Lattice constant a, by material and method

### CoRe2O8 (P-3m1)
| source | value | notes |
|---|---|---|
| expt. | 5.731 Å | single crystal, 295 K, single-crystal X-ray diffraction |
| expt. | 5.729 Å | trigonal |
| r2SCAN+rVV10 | 5.681 Å | calculated |

### L21 ErAu2In
| source | value | notes |
|---|---|---|
| expt. | 6.864 Å | Heusler type, 298 K, cubic cell doubled relative to CsCl cell |
| PBEsol | 6.887 Å | calculated |

### Pb4Ga4GeS12 (P-421c)
| source | value | notes |
|---|---|---|
| expt. | 12.673 Å | - |
| LDA | 12.51 Å | calculated |
| PBEsol | 12.67 Å | calculated |
| r2SCAN | 12.8 Å | calculated |

### ThRh2 (P63/mmc)
| source | value | notes |
|---|---|---|
| expt. | 4.629 Å | diffraction |
| r2SCAN | 4.704 Å | calculated |

### Cu3Au-type PtCu3
| source | value | notes |
|---|---|---|
| expt. | 3.682 Å | ordered Cu3Au type |
| expt. | 3.717 Å | cubic |
| r2SCAN | 3.685 Å | calculated |
| PBE0 | 3.711 Å | calculated |
| PBEsol | 3.668 Å | calculated |

### B1 RbF
| source | value | notes |
|---|---|---|
| expt. | 5.63 Å | NaCl structure, x-ray diffraction |
| expt. | 5.652 Å | fcc, 298 K |
| HSE06 | 5.691 Å | calculated |
| PBE0 | 5.686 Å | calculated |
| r2SCAN | 5.636 Å | calculated |

### rock-salt YN (Fm-3m)
| source | value | notes |
|---|---|---|
| expt. | 4.877 Å | NaCl type, 296 K |
| expt. | 4.894 Å | B1 |
| expt. | 4.894 Å | powder |
| r2SCAN | 4.896 Å | calculated |
| PBE0 | 4.883 Å | calculated |
| PBE | 4.905 Å | calculated |

### K4BaU3O12 (Im-3m)
| source | value | notes |
|---|---|---|
| expt. | 8.723 Å | diffraction |
| PBEsol | 8.785 Å | calculated |

### half-Heusler HoNiSb
| source | value | notes |
|---|---|---|
| expt. | 6.262 Å | MgAgAs type (half-Heusler) |
| expt. | 6.29 Å | diffraction |
| PBE | 6.334 Å | calculated |
| r2SCAN | 6.286 Å | calculated |
| HSE06 | 6.283 Å | calculated |

### La4MnOSe6 (P63mc)
| source | value | notes |
|---|---|---|
| expt. | 9.76 Å | diffraction |
| PBEsol | 9.655 Å | calculated |
| r2SCAN | 9.808 Å | calculated |

### Ta2Se8I (I422)
| source | value | notes |
|---|---|---|
| expt. | 9.531 Å | 295 K |
| expt. | 9.532 Å | - |
| PBEsol | 9.418 Å | calculated |
| PBE | 9.788 Å | calculated |

### ZrBr (R-3m)
| source | value | notes |
|---|---|---|
| expt. | 3.503 Å | Guinier X-ray powder diffraction |
| PBE+D3(BJ) | 3.487 Å | calculated |